Simulation summary

Within revPBE, Rb3Sb2Br9 (space group P-3m1) is found to have an E_f of -1.16 eV per atom. A15 Cr3Ga (space group Pm-3n) was studied in PBEsol, where its E_f equals -0.08 eV per atom. Experiment gives Cr3Ga (Pm-3n) a formation enthalpy of -47.2 kJ/mol (powder, 298 K, direct synthesis calorimetry). Within AM05, Cu2ZnGeSe4 (space group I-4) is found to have an E_f of -0.34 eV per atom. spinel MnFe2O4 (space group Fd-3m) was studied in revPBE, where its E_f equals -1.24 eV per atom. In the lab, it shows a formation enthalpy of -1230 kJ/mol (298 K, thermochemical tables). chalcopyrite AgInSe2 (space group I-42d) was studied in LAK, where its E_f equals -0.62 eV per atom. Experimentally, it has a formation enthalpy of -0.6265 eV/atom. Within HSEsol, Li2In2GeS6 (space group Cc) is found to have an E_f of -0.88 eV per atom. L12-ordered CrPt3 was studied in SCAN, where its E_f equals -0.40 eV per atom. tetragonal SrMoO4 was studied in PBEsol, where its E_f equals -2.61 eV per atom. In experiments on it, the formation enthalpy is -370 kcal/mol (298 K). BaSrTi2O6 (space group Fm-3m) was studied in PBEsol, where its E_f equals -3.24 eV per atom. Within HSE06, L21 Pd2TiIn is found to have an E_f of -0.69 eV per atom. Cr2GeC MAX phase was studied in BEEF-vdW, where its E_f equals -0.04 eV per atom. Within r2SCAN+D4, FeSi-type PtAl is found to have an E_f of -1.11 eV per atom. In experiments on PtAl (P213), the formation enthalpy is -47.95 kcal/mol (298 K). Within optB88-vdW, olivine LiFePO4 is found to have an E_f of -2.12 eV per atom. In the lab, it shows a formation enthalpy of -2.393 eV/atom (high-temperature drop calorimetry). tetragonal Mo2N was studied in r2SCAN+D3, where its E_f equals -0.36 eV per atom. Measurements on it find a formation enthalpy of -81.89 kJ/mol (powder, 298 K, combustion calorimetry). Within PBE0, Tl3AsSe3 (space group R3m) is found to have an E_f of -0.36 eV per atom. Within PBEsol, CdI2-type VCl2 (space group P-3m1) is found to have an E_f of -1.22 eV per atom. When it is measured, the formation enthalpy is -452 kJ/mol, or -1.56 eV/atom (298 K).